* zircon-type ErVO$_4$: revPBE+D3 bulk modulus B$_0$ 138 GPa [experimental value: bulk modulus = 134 GPa (single crystal, single-crystal XRD in helium)]
* Ca$_3$Al$_2$Si$_3$O$_{12}$ garnet: r²SCAN, Reuss's bound at 300 K bulk modulus B$_0$ 164 GPa [experimental value: bulk modulus = 168 GPa (grossular, powder, static compression XRD)]
* PbFeO(BO3) (Pnma): RPBE, Reuss's bound, as under hydrostatic pressure bulk modulus B$_0$ 31 GPa
* 3C-SiC: RPBE bulk modulus B$_0$ 206 GPa [experimental value: bulk modulus = 224 GPa (β (cubic))]
* WB$_4$ (No. 194): HSE06+D3 bulk modulus B$_0$ 331 GPa [experimental value: WB4 (hexagonal hP10, P63/mmc): bulk modulus = 262.5 GPa (single crystal, 295 K, single-crystal X-ray diffraction under pressure to 54 GPa)]
* rock salt NiO: HSEsol bulk modulus B$_0$ 232 GPa [experimental value: bulk modulus = 199 GPa (bunsenite, 298 K, isothermal)]
* CoP3 (Im-3): r²SCAN+D3 bulk modulus B$_0$ 164 GPa [experimental value: bulk modulus = 152 GPa (skutterudite)]
* NbRh3 (Pm-3m): rVV10 bulk modulus B$_0$ 241 GPa
* L12 Zr$_3$Al: optB86b-vdW bulk modulus B$_0$ 104 GPa
* siderite (FeCO$_3$) (No. 167): MS2 bulk modulus B$_0$ 166 GPa [experimental value: bulk modulus = 117 GPa (calcite structure, powder, 300 K, high-pressure XRD)]
* half-Heusler ZrNiSn (No. 216): optB88-vdW bulk modulus B$_0$ 124 GPa
* KPb2Cl5 (P21/c): rVV10 bulk modulus B$_0$ 29 GPa
* fluorite-type BaF$_2$: RPBE bulk modulus B$_0$ 45 GPa [experimental value: bulk modulus = 56.4 GPa (300 K)]
* AlB2-type MgB2 (P6/mmm): revTPSS bulk modulus B$_0$ 151 GPa [experimental value: bulk modulus = 151 GPa]
* beta′-MgAg: rVV10 bulk modulus B$_0$ 66 GPa [experimental value: bulk modulus = 66.2 GPa (beta', single crystal, 250 K, from single-crystal elastic constants)]
* BaTiSi3O9 (P-6c2): BLYP bulk modulus B$_0$ 103 GPa [experimental value: bulk modulus = 117.9 GPa (benitoite, low-pressure hexagonal, single crystal, single-crystal X-ray diffraction compression)]